With r²SCAN, we obtain for thallium gallium telluride (TlGaTe$_{2}$) [I4/mcm, No. 140] a r2SCAN-calculated ε$_{inf}$ of 11.10.
Calculations on Y4IrAg [F-43m] with r²SCAN yield a volumetric mass density of 7.05 g cm⁻³, a decomposition energy (negative if stable) of 12 meV/atom, a cohesive energy of 4.91 eV per atom and a DOS at E$_{F}$ of 0.96 per eV per atom.
With HSE06, we obtain for InLiSiO$_{4}$ olivine a computed energy gap of 5.08 eV.
Calculations on Bi2CuFeO6 [R3] (double counting: fixed, kelvin: 600) with PBEsol+DMFT at 600 K with a fixed double counting, paramagnetic yield a paramagnetic DMFT band gap of 0.0 eV, a maximum persistent local magnetic moment along one axis in the paramagnetic state (DMFT) of 3.34 μB and a largest instantaneous local magnetic moment along one axis from DMFT of 3.54 μB.
Calculations on chalcopyrite InLiTe$_{2}$ [I$\bar{4}$2d, No. 122] with a fit to the RPA's screening (on r2SCAN's bands) yield a screening parameter μ of 1.09 Å⁻¹.
With r2SCAN+rVV10, we obtain for Na$_{2}$H$_{4}$TeO$_{6}$ [C2/c, No. 15] a static relative permittivity of 5.2.
Calculations on InGaSe3 [P61] with r²SCAN yield a volumetric mass density of 5.12 g cm⁻³, a decomposition energy (negative if stable) of -12 meV/atom and a cohesive energy of 3.27 eV per atom.
Calculations on strontium lanthanum iron oxide (Sr$_{2}$LaFe$_{2}$O$_{7}$) [I4/mmm, No. 139] with r2SCAN+U yield a shear modulus of 81 GPa and an E of 207 GPa.
With r²SCAN, we obtain for magnesium cadmium telluride (MgCd$_{3}$Te$_{4}$) [I$\bar{4}$2m, No. 121] a shear modulus of 14 GPa and an E of 37 GPa.
Calculations on strontium lead oxide (Sr$_{2}$Pb$_{3}$O$_{8}$) [C2/m, No. 12] with HSE06 yield a computed energy gap of 2.45 eV.
Calculations on DyMn6Sn6 [P6/mmm] with r²SCAN (remark: 4f moments left out; the magnetic order is undecided) yield a net magnetic moment μ of 0.00 μB/atom. In experiments on it, the saturation moment per atom is 0.2385 μB (4.2 K, high-field free-powder magnetisation).
With DD-r2SCANH with spin-orbit coupling, we obtain for copper magnesium indium sulfide (CuMg$_{2}$InS$_{4}$) [Pmn2$_{1}$, No. 31] a computed energy gap of 2.92 eV.